Simulation summary

r²SCAN predicts that LuSc3Ge4 (space group Cm) has a volume of 20 Å³/atom.
Experiment gives Li2SnS3 (C2/c) a volume of 18.06 Å³/atom (296 K, diffraction). HSE06 gives monoclinic Li2SnS3 (space group No. 9) a volume of 22 Å³/atom.
PET-MAD-S 1.6 (machine-learned potential) gives chalcopyrite BeGeAs2 a volume of 20 Å³/atom.
r²SCAN predicts that tetragonal Cs3Au2Br (space group No. 123) has a volume of 40 Å³/atom.
r2SCAN-L gives Ba3SrS2H4 (space group Cm) a volume of 24 Å³/atom.
SevenNet-0 (machine-learned potential) gives Sr2FePtSn6 (space group Amm2) a volume of 26 Å³/atom.
HSE06 predicts that monoclinic lanthanum yttrium sulfide (LaYS3) (space group No. 11) has a volume of 25 Å³/atom.
PET-OMat-S (machine-learned potential) gives Pt5NiCu6 (space group Immm) a volume of 13 Å³/atom.
MACE-MPA-0 (machine-learned potential) predicts that orthorhombic Ca2Co3O5 (space group No. 65) has a volume of 12 Å³/atom.
Stillinger-Weber (force field) predicts that orthorhombic Cd2TeSe (space group No. 26) has a volume of 31 Å³/atom.
AM05 predicts that rhombohedral SrNiCu2 (space group No. 160) has a volume of 19 Å³/atom.
r²SCAN predicts that orthorhombic PtAg3HgCu3 (space group No. 47) has a volume of 15 Å³/atom.
PBEsol gives GdPt2In (space group P63/mmc) a volume of 20 Å³/atom.
r²SCAN gives Sc2ZrO (space group Cmmm) a volume of 18 Å³/atom.
BEEF-vdW predicts that InGa4AlN3As3 (space group P3) has a volume of 18 Å³/atom.
r²SCAN predicts that orthorhombic Na3AuCo4O8 (space group No. 44) has a volume of 10 Å³/atom.
In experiments on TiO2 (P42/mnm), the volume is 10.41 Å³/atom (diffraction). rigid-ion Morse (force field) gives hexagonal titanium dioxide (TiO2) (space group No. 180) a volume of 19 Å³/atom.
PBEsol gives tetragonal La2PdO2 (space group No. 139) a volume of 20 Å³/atom.
HSE06 gives Mg2Cd4Se2S3Te (space group Cm) a volume of 27 Å³/atom.
SG4 predicts that Cs2SrSn2Se4 (space group C2/m) has a volume of 34 Å³/atom.
HSE06 predicts that Zr2TeSe3 (space group Cm) has a volume of 23 Å³/atom.
r²SCAN predicts that orthorhombic Tl2PdClBr3 (space group No. 38) has a volume of 34 Å³/atom.
PBEsol predicts that orthorhombic Ca2Pt2Ge (space group No. 43) has a volume of 21 Å³/atom.
PBEsol gives monoclinic YSc2N3 (space group No. 11) a volume of 12 Å³/atom.